argyrodite Li6PSe5Cl by sX-LDA -> calculated smallest direct gap 1.766 eV
Ga3Al5P7As (R3m) by HSE06 -> calculated smallest direct gap 2.650 eV
AuScLu2O6 (P-1) by MVS -> calculated smallest direct gap 2.509 eV
ZnSn2O2Cl2 (C2/m) by HSE06 -> calculated smallest direct gap 3.535 eV
cubic potassium tantalate, initialized in Pm-3m symmetry by HSE06 -> calculated smallest direct gap 4.133 eV, G_VRH 137.8 GPa, VRH Young's modulus 340.2 GPa, C11 469.5 GPa, C12 85.41 GPa, C44 110.1 GPa; vs experimental value: smallest direct gap = 4.15 eV (295 K, spectroscopic ellipsometry), shear modulus = 124 GPa, Young's modulus = 316 GPa, C11 = 393.6 GPa, C12 = 102.7 GPa (cubic perovskite, single crystal, Brillouin scattering), C44 = 107.1 GPa
ordered Ga0.25In0.25Al0.5N (C2/m), [001] axis strained by +1.5%, remaining dimensions unchanged by HSE06 -> calculated smallest direct gap 3.495 eV, ΔE vs. the undeformed cell 2.736 meV atom⁻¹, applied uniaxial stress (σ > 0 for tension) 6.044 GPa
PtLuLiGe (F-43m) by optB86b-vdW (remark: doubtful: the gap is so narrow that the bands may be crossed or inverted) -> calculated smallest direct gap 0.325 eV
MoMg3N4 (Pmn21), +1.5% biaxial strain parallel to (010), zero out-of-plane strain by DSH -> calculated smallest direct gap 5.096 eV